With DD-r²SCANH, we obtain for tetragonal AlCl₅Cs₂ in No. 107 a computed bandgap energy of 7.9 eV.

Calculations on Fr<sub>2</sub>PI<sub>4</sub>Br in I4mm with HSE yield a computed bandgap energy of 2.7 eV.

Calculations on Fe6Al3VSi2 in Cmmm (-0.8% uniaxial strain along [001]) with HISS yield a computed bandgap energy of 0.0 eV.

With r²SCAN+D4, we obtain for CuBC<sub>4</sub>N<sub>4</sub> in P-43m (-1.5% [001] uniaxial strain) a computed bandgap energy of 3.5 eV.

Calculations on InGa<sub>2</sub>N<sub>3</sub> in I-4m2 (+1.5% [001] uniaxial strain) with SCAN+rVV10 yield a computed bandgap energy of 0.9 eV.

Calculations on KSnH in Ama2 with BEEF-vdW yield a computed bandgap energy of 0.5 eV.

With HSE, we obtain for ordered Sc<sub>0.4</sub>In<sub>0.6</sub>N in Imm2 a computed bandgap energy of 1.9 eV.

With r²SCAN, we obtain for Rb<sub>2</sub>BaSrSb<sub>2</sub> in P-4m2 a computed bandgap energy of 1.3 eV.

With HSE03, we obtain for orthorhombic CuGeO<sub>3</sub> (-1% equibiaxial strain in (001)) (remark: not the ground state) a computed bandgap energy of 3.1 eV. Experiment gives unstrained CuGeO3 (orthorhombic chain germanate, Pmma) a band gap of 3.5 eV (optical absorption).

Calculations on TiRhAl<sub>2</sub> in P4mm (fixed TiAgAl<sub>2</sub> cell) with OFR2 yield a computed bandgap energy of 0.0 eV.

With HSE, we obtain for Hf3ZrAu4Al4 in Imm2 a computed bandgap energy of 0.0 eV.

Calculations on InAlSb2 in P-4m2 (+2% biaxial strain in the (001) plane) with mBEEF yield a computed bandgap energy of 0.7 eV.

Calculations on kesterite-type Cu<sub>2</sub>ZnSnS<sub>4</sub> with revPBE0 yield a computed bandgap energy of 2.0 eV.

With HSE, we obtain for ordered SrS<sub>0.5</sub>Se<sub>0.5</sub> in R-3m a computed bandgap energy of 3.1 eV.

With HSE, we obtain for Sc4SeTe5 in R-3m a computed bandgap energy of 0.8 eV.

Calculations on BaPdTe in F-43m with GW (G₀W₀@r²SCAN) yield a computed bandgap energy of 1.1 eV.

With DFT-LDA, we obtain for Nb<sub>4</sub>InGeN<sub>2</sub> in P-6m2 a computed bandgap energy of 0.0 eV.

Calculations on IrRu<sub>3</sub> in Imm2 with r²SCAN+SOC yield a computed bandgap energy of 0.0 eV.

With DSH, we obtain for ordered In<sub>0.25</sub>Al<sub>0.75</sub>P in P3m1 a computed bandgap energy of 2.4 eV.

With vdW-DF-cx, we obtain for VTe2 in P-6m2 a computed bandgap energy of 0.0 eV.

With mBEEF, we obtain for Hf<sub>4</sub>ON in Cmmm (fixed Hf<sub>4</sub>CN cell) a computed bandgap energy of 0.0 eV.

With DFT-LDA, we obtain for TiS<sub>2</sub> in P6<sub>3</sub>mc (+0.8% equibiaxial strain in (0001)) a computed bandgap energy of 0.0 eV. As measured, unstrained TiS2 (C6 (CdI2 type), P-3m1) has an optical gap of 0.7 eV (298 K, near-stoichiometric, slightly Ti-rich).

Calculations on SbSeBr in P63mc with r²SCANh yield a computed bandgap energy of 1.4 eV. Experimentally, SbSeBr (SbSI type, Pnma) has a band gap of 1.84 eV.

Calculations on HfZrPtSe<sub>3</sub>STe<sub>2</sub> in Cm with r²SCAN yield a computed bandgap energy of 0.3 eV.